First-principles data

r²SCAN+rVV10 predicts that wurtzite CdS [P63mc] has a calculated direct band gap of 1.61 eV. Experiment gives it a band gap of 2.44 eV (hexagonal (wurtzite), powder, UV-Vis diffuse reflectance).